At the r2SCAN level, Ba2Sr4Ca3 [C2/m] shows a volume of 53.4 Å^3/atom.
At the r2SCAN level, Ag3CuCa3 [C2/m, #12] shows a volume of 24.3 Å^3/atom.
At the r2SCAN+U level, double perovskite MnSr2TeO6 [P2_1/c, #14] shows a volume of 13.0 Å^3/atom.
At the r2SCAN level, CuAgPS4 [I-4, #82] shows a volume of 21.6 Å^3/atom.
At the r2SCAN level, Pd2AgO3 [P-3m1, #164] shows a volume of 13.3 Å^3/atom.
According to r2SCAN+rVV10, Sc2At2Cl [C2/m] has a volume of 32.8 Å^3/atom.
At the r2SCAN+rVV10 level, KCsGeTe3 [P-1, #2] shows a volume of 41.0 Å^3/atom.
According to r2SCAN, Na6Be2O5 [P42/mnm] has a volume of 12.4 Å^3/atom.
At the r2SCAN+rVV10 level, TlAtBr2 [R-3m, #166] shows a volume of 45.1 Å^3/atom.
At the r2SCAN level, Pd8Au [I4/mmm] shows a volume of 15.2 Å^3/atom.
According to r2SCAN+rVV10, RbCeZnTe3 [Cmcm] has a volume of 35.7 Å^3/atom.
According to r2SCAN, AlMgSc2 [P4/mmm, #123] has a volume of 21.3 Å^3/atom.
According to r2SCAN+rVV10, C2H8Cl2CuN4 [C2/c, #15] has a volume of 10.9 Å^3/atom. Measurements on it find a volume of 11.66 Å³/atom (298 K, diffraction).
According to r2SCAN, SnZnPt2Ba [I-4m2, #119] has a volume of 22.7 Å^3/atom.
At the r2SCAN level, Ti3NiAl2N [Fd-3m] shows a volume of 12.9 Å^3/atom. Experimentally, it has a volume of 13.12 Å³/atom (diffraction).
At the r2SCAN level, Ca2CdIrO6 [R-3] shows a volume of 12.9 Å^3/atom.
According to r2SCAN+rVV10, CsNa2LaCl6 [R3] has a volume of 29.6 Å^3/atom.
At the r2SCAN level, AgCrHfS4 [Cm] shows a volume of 20.3 Å^3/atom.
At the r2SCAN level, Pt6Pd5Mg [Immm, #71] shows a volume of 15.1 Å^3/atom.
At the r2SCAN level, Ca3In2Se6O18 [R-3c, #167] shows a volume of 15.1 Å^3/atom.
According to r2SCAN+U, Mn2Cu2O7 [Fdd2, #43] has a volume of 11.8 Å^3/atom.
At the r2SCAN level, Th2OsPt3Si4 [P-4m2] shows a volume of 17.6 Å^3/atom.
According to r2SCAN+rVV10, RuI2Cl [Amm2, #38] has a volume of 30.0 Å^3/atom.
According to r2SCAN, IrRhZr2 [Cmcm, #63] has a volume of 18.2 Å^3/atom.